DFT results

Compound, Space group, System, expt., Functional, Remark, Result
A15 Nb3Ir, -, -, volume 16.92 Å³/atom (diffraction), DFT-PBEsol, -, atomic volume 16.7 Å³/atom
B27 titanium monosilicide(100), -, 16.3 Å film, -, PET-OMAD-S (machine-learned potential), -, surface energy per unit area 2.49 J m⁻²
SnMoSSe3, Cm, "atomically thin sheet, 2 layers", -, PBE+D3(BJ), doubtful, N(E) within ~0.2 eV of E_F 0.390 states/eV per atom
α-platinum dioxide, P-3m1, "atomically thin sheet, 2 layers", -, r2SCAN+D3(BJ), -, CBM effective mass 1.08 m₀
chromium tribromide, R-3, "atomically thin sheet, 2 layers", -, HSEsol, -, net spin moment 0.75 Bohr magnetons per atom
Cu2Ag2In3Sn, Pmm2, -, -, DFT-PBEsol, -, N(E) within ~0.4 eV of E_F 0.335 states/eV per atom
ordered Hf0.75Ti0.25O2, Immm, -, -, DFT-PBE, -, computed band gap 2.56 eV
Hf3C2N(100), C2/m, 6.8 Å film, -, r2SCAN+rVV10, -, N(E) within ~0.2 eV of E_F 0.181 states/eV per atom
MgZnSSe, Pmm2, -, -, PBE0@PBE, -, computed max. energy gap near E_F 3.667 eV; computed highest occupied to lowest unoccupied eigenvalue gap 3.667 eV
orthorhombic palladium monosilicide(001), -, 6.1 Å film, -, DFT (LDA), -, workfunction 4.75 eV
CsRb, P4/mmm, "neutral Rb vacancy, 32-atom cell, Cs-rich", -, DFT (LDA), doubtful: it includes the strain energy of another functional's geometry, formation energy 0.31 eV
In2AlAsSb2, P3m1, -, -, revPBE, -, N(E) within ~0.4 eV of E_F 0.059 states/eV per atom
HfZrN2Cl2, -, "neutral missing hafnium atom (v_Hf) in a sheet, 24-atom cell", -, DFT-PBEsol, doubtful, EA 6.35 eV
HfSi2, C2/c, "As substituting for Si (next to 4 Hf and 4 Si), 1 in 20", -, DFT-PBEsol, -, cell length a 3.667 Å; unit-cell parameter b 14.38 Å; c-axis lattice parameter 3.642 Å; mean dopant-site bond length (CN = 8) 2.713 Å; change in average atomic volume 0.691 %
AsP, R3m, "(11-20) surface, 5.4 Å film", -, DFT-PBE, -, VBM depth below vacuum 4.97 eV
B4PN3, -, sheet, -, DFT-HSE06, -, VBM depth below vacuum 5.70 eV